elemental selenium (Se) (C2/m, #12), at 6 GPa
functional: optB88-vdW
volume: 22 Å³/atom
observed: Se (P21/c) at ambient pressure: volume = 30.28 Å³/atom (diffraction)

Ta₂CoCu (I4/mmm, #139)
functional: LDA (VWN)
density of states within about 0.2 eV of the Fermi level: 0.864 states/eV per atom

Al₃BAs₃Sb (Amm2, #38)
functional: DFT (PBEsol)
hole mass (harmonic mean over directions): 0.222 m_e

gamma′-AlCo₃
functional: PBEsol+SOC
density of states within about 0.2 eV of the Fermi level: 1.591 states/eV per atom
largest spin moment on one atom: 1.288 μB
largest orbital moment on one atom, in size: 0.097 μB

TaAg₂Al₅ (I4/mmm, #139)
functional: PET-OMat-S (machine-learned potential)
elastic constant C44: 37.03 GPa
Poisson's ratio (Hill average): 0.313
longitudinal speed of sound in a polycrystal: 4.795 km/s
transverse speed of sound in a polycrystal: 2.503 km/s
elastic Debye temperature: 327.1 K

CuMn₂NbO₆ (R3, #146)
functional: HSE06 hybrid DFT
magnetic moment: 0.2 μB/atom

Pd₂CuSn (P4/mmm, #123), at 6 GPa
functional: SevenNet-l3i5 (machine-learned potential)
remark: without LO-TO splitting
highest zone-center phonon: 200 cm-1

TiNb2 (P63/mmc)
functional: r2SCAN meta-GGA
calculated band gap: 0.0 eV